Simulation summary

We ran PBE on Na<sub>2</sub>OsS<sub>4</sub> (P-62m, #189) and found that its density is 4.195 g/cm³, its mean distance to the nearest neighbour is 2.506 Å, its lattice constant a is 11.80 Å, its lattice constant c is 3.590 Å and its mean distance from the S site to its first shell of neighbours is 2.370 Å.

When ordered Sc<sub>0.5</sub>Ga<sub>0.5</sub>N (P-4m2, #115) (uniaxial strain ∥ [100]: +1.5%) is calculated with PBEsol, the hole mass (harmonic mean over directions) is 1.287 m_e, the energy relative to the unstrained cell is 1.643 meV/atom and the uniaxial stress, positive in tension is 2.731 GPa.

In experiments on Al0.5Ga0.5N (alloy, P63mc), the electronic permittivity is 4.4 (film, in the basal plane, infrared ellipsometry). We ran PBEsol on GaAlN2 (R3m) (-0.75% uniaxial strain along [11-20]) and found that its lowest optical phonon at the zone centre (negative if imaginary) is 173.8 cm⁻¹ and its mean electronic relative permittivity is 5.170.

Measurements on unstrained FePO4 (P3121) find a volume of 13.66 Å³/atom (293 K, diffraction). When CrVO4-type FePO<sub>4</sub> ((001)-plane biaxial strain: +1%) is calculated with PET-OMat-S (machine-learned potential), the volume is 11.4 Å³ per atom.

When rutile MoO<sub>2</sub> (P4<sub>2</sub>/mnm, #136) is calculated with PBEsol (remark: doubtful), the mean distance from the Mo site to its 6 nearest neighbours is 2.016 Å.

We ran r²SCAN on antiferrodistortive SrTiO<sub>3</sub> (uniaxial strain ∥ [001]: -1%) and found that its energy relative to the unstrained cell is 1.068 meV/atom and its uniaxial stress, positive in tension is -2.945 GPa.

We ran BLYP on WV<sub>3</sub>O<sub>8</sub> (C2/m, #12) and found that its density of states within about 0.4 eV of the Fermi level is 0.511 states/eV per atom, its spin polarisation near the Fermi level is 79.75 % and its largest spin moment on one atom is 1.521 μB.

When Zn<sub>3</sub>GeO<sub>4</sub> (R3m, #160) ((0001)-plane biaxial strain: +1%) is calculated with LDA, the mean electron effective mass is 0.16 electron masses.

When Mg<sub>2</sub>ZnSSe<sub>2</sub> (I-4m2, #119) is calculated with r²SCAN, the lowest optical phonon at the zone centre (negative if imaginary) is 72.70 cm⁻¹.

We ran PW91 on GaH<sub>2</sub>F (P4/mmm, #123) and found that its elastic constant C33 is 259.5 GPa, its elastic constant C44 is 20.17 GPa, its Poisson's ratio (Hill average) is 0.242, its longitudinal speed of sound in a polycrystal is 6.042 km/s, its transverse speed of sound in a polycrystal is 3.523 km/s and its elastic Debye temperature is 508.1 K.

We ran r²SCAN on tetragonal PbTiO<sub>3</sub> (uniaxial strain ∥ [110]: -1.6%) and found that its hole mass (harmonic mean over directions) is 0.528 m_e, its energy relative to the unstrained cell is 1.251 meV/atom and its uniaxial stress, positive in tension is -2.312 GPa.

When FePt<sub>2</sub>Ni (Cmmm, #65) ((001)-plane biaxial strain: +2%) is calculated with PBEsol, the longest distance from Fe to its first shell of neighbours is 2.755 Å and the strain normal to the (001) plane is -1.399 %.

When Hf2SiRuN4 (Pmmm) is calculated with PBEsol, the computed band gap is 0.00 eV.

When ZrMo<sub>3</sub>Fe<sub>3</sub>Ge<sub>6</sub> (Cmm2, #35) ([010]–[100] shear strain: +3.6%) is calculated with rev-vdW-DF2 (remark: not the ground state), the density of states within about 0.4 eV of the Fermi level is 0.677 states/eV per atom, the spin polarisation near the Fermi level is -22.19 % and the largest spin moment on one atom is 2.152 μB.

We ran PBE on O6RbScTa2 (I-42m) and found that its density of states within about 0.2 eV of the Fermi level is 0.632 states/eV per atom.

We ran PBEsol on TiMnGa<sub>2</sub> (Cmmm, #65) ((001)-plane biaxial strain: +2.25%) and found that its volume is 14.4 Å³ per atom.

When a 2D sheet of W<sub>3</sub>Se<sub>5</sub>S (biaxial in-plane strain ε = +2%) is calculated with PET-OMat-S (machine-learned potential), the energy relative to the unstrained cell is 10.81 meV/atom and the mean in-plane stress, positive in tension is 2.657 N/m.

We ran LDA on HfZrS<sub>3</sub>Se (P3m1, #156) and found that its volume is 21.5 Å³ per atom.

We ran LDA on GaAlAsSb (P3m1, #156) and found that its volume is 25.1 Å³ per atom.

When MoGeSi (I4mm, #107) ((001)-plane biaxial strain: -1.5%) is calculated with PET-OMAD-S (machine-learned potential), the volume is 13.7 Å³ per atom.

We ran PBE on Rb2TlScCl6 (Fm-3m) and found that its volume is 34.3 Å³ per atom.

We ran PET-OMAD-S (machine-learned potential) on HfWSiGe (Pmmm, #47) and found that its lowest optical phonon at the zone centre (negative if imaginary) is -101.0 cm⁻¹.

When Mn<sub>3</sub>CuAs<sub>2</sub> (P4mm, #99) (uniaxial strain ∥ [110]: +1.2%) is calculated with PET-OMat-S (machine-learned potential), the energy relative to the unstrained cell is 1.004 meV/atom and the uniaxial stress, positive in tension is 1.907 GPa.

We ran WC on Pb2ZrTiO6 (Fm-3m) and found that its computed band gap is 2.34 eV.